First-principles data

Task: estimate the r²SCAN result for PtTiO4 (space group I4_1md, No. 109).
Answer: atomic volume 10.7 Å³ per atom

Task: estimate the r²SCAN+rVV10 result for In2SbSe (space group I4_1/amd, No. 141).
Answer: net magnetic moment μ 0.00 Bohr magnetons per atom

Q: What does r²SCAN give for Ra3V4O13 (space group C2/c, No. 15)?
A: The bulk modulus K is 45 GPa.

Task: estimate the r²SCAN result for epsilon-indium sulphide.
Answer: atomic volume 22.3 Å³ per atom
When it is measured, the volume is 21.83 Å³/atom (diffraction).

Q: What does r²SCAN give for KNaGdNbO5 (space group P4/nmm, No. 129) (remark: the magnetic order is undecided)?
A: The net magnetic moment μ is 0.78 Bohr magnetons per atom.

Task: estimate the r²SCAN result for V4Ni2N (space group Fd-3m, No. 227).
Answer: net magnetic moment μ 0.00 Bohr magnetons per atom

Task: estimate the r²SCAN result for dolomite-type SrSn(BO3)2.
Answer: mass per unit volume 4.51 g/cm³, energy relative to the most stable decomposition products -17 meV/atom and cohesive energy E_c 6.07 eV atom⁻¹

Q: What does r²SCAN give for HfW15B16 (space group C2, No. 5)?
A: The bulk modulus K is 348 GPa.